Computed values

DFT (PBE) gives hcp W a min. optical phonon freq. at Γ (imag. as negative) of 32.45 1/cm.

In the lab, GaAl3O6 (alloy, R-3c) shows a band gap of 7.88 eV (film, XPS energy-loss onset). PBE0@PBE predicts that GaAl3O6 in R-3, no. 148 (+3% [0001] uniaxial strain, lateral dimensions fixed) has a theoretical Eg of 6.82 eV.

PET-MAD-S 1.6 (machine-learned potential) predicts that WHfO4 in P21/c, no. 14 has a mean atomic volume of 11.9 A^3/atom.

SevenNet-0 (machine-learned potential) gives MnCoNi4Al4 in P4mm, no. 99 (+3% equibiaxial strain in (001)) a mean atomic volume of 12.1 A^3/atom.

r2SCAN meta-GGA predicts that Co2Pt3Si10 in I4/mmm (+2.4% biaxial strain in the (001) plane) has a mean atomic volume of 14.7 A^3/atom.

DFT (PBE) gives BaSnN3 in Pm-3m, no. 221 (at a pressure of 6 GPa) (remark: without LO-TO splitting) a highest-frequency Γ mode without LO–TO splitting of 674 1/cm.

DFT (PBE) predicts that Pt2Si3 in P63/mmc (+2% uniaxial strain along [1-100]) has a mean atomic volume of 16.3 A^3/atom.

r2SCAN meta-GGA predicts that HfGe2Si3N8 in Pm, no. 6 (+1.6% (100) biaxial strain, out-of-plane dimension fixed) has a theoretical Eg of 3.04 eV.